DFT results

| compound | symmetry | functional | result | experimental value |
|---|---|---|---|---|
| Cu2MgMn4P6O24 | P1, No. 1 | r2SCAN+U | electron effective mass for density of states calculations 2.6 m_0; NC (300 K) 1.1e+20 cm^-3; energy difference from the first conduction band to the next with the same spin 0.13 eV; energy offset to the CBM of the other spin channel 2.48 eV; effective mass of holes 7.4 m_0; m*_DOS,h 4.4 m_0 | - |
| Sn2AgCuBa | I-4m2, No. 119 | r²SCAN | interband contribution to ε2 at 3 eV 10; interband contribution to ε2 at 5 eV 5.8 | - |
| Ni2Al9 | P21/c | r²SCAN | plasma frequency ωp 4.78 eV; Fermi velocity vF (rms) 6.17 ×10⁵ m/s; ρ0λ product 14.4 ×10⁻¹⁶ Ω m²; smallest principal plasma frequency 4.22 eV; Drude plasma energy (maximum over directions) 5.47 eV; best-axis ρλ 11.4 ×10⁻¹⁶ Ω m² | - |
| Nb6InTe8 | P-6, No. 174 | r²SCAN | CIELAB lightness L* 73; redness (a*) 0.00; CIE b* 2; C*ab 2 | - |
| Mo2SrBaO8 | I-4m2, No. 119 | HSE | calculated Eg (direct) 5.45 eV; calculated band-gap energy (incl. SOC) 5.40 eV | Mo2SrBaO8 (alloy, I41/a): band gap = 4.71 eV (nanostructure, UV-visible absorption) |
| Pt2PdBa6 | P-31m, No. 162 | r2SCAN+rVV10 | shear modulus μ 6.0 GPa; Young's modulus 15.8 GPa; Poisson's ratio ν 0.33; density 5.45 g/cc; B 14.3 GPa; Ranganathan–Ostoja-Starzewski anisotropy index 4.4 | - |
| Na2Cu(OH)4 | Pna21 | r2SCAN+U | fully spin-polarised energy range at the top of the valence band 0.92 eV; fully spin-polarised energy range at the bottom of the conduction band 0.91 eV | - |
| TaTi2Sr3O9 | P-3m1, No. 164 | r2SCAN+U | density of states at the Fermi level 0.16 per eV per atom | - |
| Cr4CdCuO8 | I-4m2, No. 119 | r2SCAN+U | in-plane (ab) hole effective mass 5.7 m_0; effective mass of holes in the c direction 23 m_0 | - |
| VMn2Na2Se6 | C2/m, No. 12 | HSE | calculated bandgap Eg for a single spin orientation 2.28 eV | - |
| Mg3Si9B36C | R3m | r²SCAN | Si 3p PDOS per atom integrated over occupied states 2.8; centroid of the occupied Si 3p PDOS (E_VBM = 0) -3.17 eV; B 2p PDOS per atom integrated over occupied states 2.4; C 2p PDOS per atom integrated over occupied states 3.5; centroid of the occupied C 2p PDOS (E_VBM = 0) -3.57 eV | - |
| CoLi2Cs2O4 | P-1, No. 2 | HSE | maximum magnitude of the atomic-sphere moment μ(Co) 3.04 Bohr magnetons; maximum magnitude of the atomic-sphere moment μ(O) 0.46 Bohr magnetons | - |